DFT results

triclinic UHgBr6 [P-1] | r2SCAN+U shifted to the HSE06 gap | index of refraction at 589 nm for polarization perpendicular to the ac-plane: 2.07 | n(589 nm) at 49° from the a axis: 2.13 | RI at 589 nm (27° from the c axis): 2.25
C32H30N2O8 [P1] | r2SCAN+rVV10 shifted to the HSE06 gap | n(589 nm) at 26° from the a axis: 1.71 | RI at 589 nm (46° from the c axis): 1.72 | refractive index at 589 nm for light polarized at 37° to b: 1.97
orthorhombic InMgLaSe3 [Cmcm] | r2SCAN+rVV10 shifted to the HSE06 gap | refractive index n along [100] at λ = 589 nm: 3.00 | RI at 589 nm (along b): 2.93 | real part of the refractive index for E ∥ c at 589 nm: 2.81
Pb2ZrTiO6 [R3] | r2SCAN shifted to the HSE06 gap | n_o(589 nm): 2.48 | real part of the refractive index for E ∥ c at 589 nm: 2.39 [measured: PbZr0.5Ti0.5O3 (alloy, P4mm): refractive index = 2.54 (film, ellipsometry at 633 nm)]
Ba2InAsSe5 [Cmc21] | r2SCAN+rVV10 shifted to the HSE06 gap | refractive index n along [100] at λ = 589 nm: 3.66 | RI at 589 nm (along b): 2.89 | real part of the refractive index for E ∥ c at 589 nm: 3.35
orthorhombic HgClO4H [Pbcm] | r2SCAN+rVV10 shifted to the HSE06 gap | refractive index n along [100] at λ = 589 nm: 1.80 | RI at 589 nm (along b): 1.75 | real part of the refractive index for E ∥ c at 589 nm: 1.92
Rb3La3USe8 [R-3m] | r2SCAN+rVV10 shifted to the HSE06 gap | n_o(589 nm): 2.22 | real part of the refractive index for E ∥ c at 589 nm: 2.05
monoclinic C4H12F10N2Th2 [P2_1/c] | r2SCAN+rVV10 shifted to the HSE06 gap | RI at 589 nm (along b): 1.57 | RI at 589 nm (27° from the c axis): 1.58 | n(589 nm) at 42° from the a axis: 1.58
tetragonal TaSmNaKO5 [P4/nmm] | r2SCAN shifted to the HSE06 gap | n_o(589 nm): 1.86 | real part of the refractive index for E ∥ c at 589 nm: 1.85
LiPb2BiSe4 [P2/m] | r2SCAN+rVV10 shifted to the HSE06 gap | RI at 589 nm (along b): 5.08 | n(589 nm) at 54° from the a axis: 5.11 | RI at 589 nm (35° from the c axis): 6.61
trigonal ZrGaTlCl6 [P-31c] | r2SCAN+rVV10 shifted to the HSE06 gap | n_o(589 nm): 2.14 | real part of the refractive index for E ∥ c at 589 nm: 1.97
Ba3Sb2O6 [P-1] | r2SCAN shifted to the HSE06 gap | n (λ = 589 nm, E nearly ⊥ ab): 1.99 | refractive index at 589 nm for light polarized at 15° to b: 2.04 | n(589 nm) at 6° from the a axis: 2.06